Simulation summary

According to DFT-PBEsol, GaAlN2 (R-3m, rhombohedral) has a mean high-frequency relative permittivity of 6.378. Measurements on Al0.5Ga0.5N (alloy, P63mc) find an electronic permittivity of 4.4 (film, in the basal plane, infrared ellipsometry). According to DFT-PBEsol, the (0001) surface of hcp Mg (P63/mmc) (5.2 Å film) (remark: doubtful) has a mean density of states in a window of roughly ±0.2 eV centred on EF of 0.578 states/eV per atom. According to DFT (LDA), PbCdTe2 (R-3m, rhombohedral) has an a of 4.354 Å and a cell length c of 21.28 Å. At the vdW-DF-cx level, NbMoSi3C5 (Cm, monoclinic) shows a calculated VBM–CBM gap of 0.0 eV. According to DFT-r2SCAN, the (0 0 1) surface of Nb5CN4 (I4/m, tetragonal) (6.6 Å thin film) has a mean density of states in a window of roughly ±0.2 eV centred on EF of 0.578 states/eV per atom. According to DFT-PBE, the (010) surface of TaWMo (Fmm2) (11.5 Å film) has a mean density of states in a window of roughly ±0.2 eV centred on EF of 0.721 states/eV per atom. According to DFT (LDA), Ti2NbTa2C5 (R3m, rhombohedral) has a mean density of states in a window of roughly ±0.4 eV centred on EF of 0.315 states/eV per atom. At the DFT-PBE level, the (10-10) surface of NiZnSn2 (P-3m1, trigonal) (14.7 Å thin film) shows a mean distance to the closest neighbouring atom of 2.577 Å, a slab thickness d between the centres of the outermost atoms of 13.22 Å and a shortest interatomic contact of 2.525 Å.